When Ca₃Ga₄O₉ in Cmm2 is calculated with HSE06, the average volume per atom is 13 Å3/atom. As measured, it has a volume of 13.39 Å³/atom (diffraction). When SmIrIn₂ in Cmcm is calculated with r2SCAN+rVV10, the average volume per atom is 22 Å3/atom. When HfTiN₂ in P4/mmm is calculated with r2SCAN+rVV10, the average volume per atom is 11 Å3/atom. When Sc₃InS₆ in R3 is calculated with r2SCANh, the average volume per atom is 21 Å3/atom.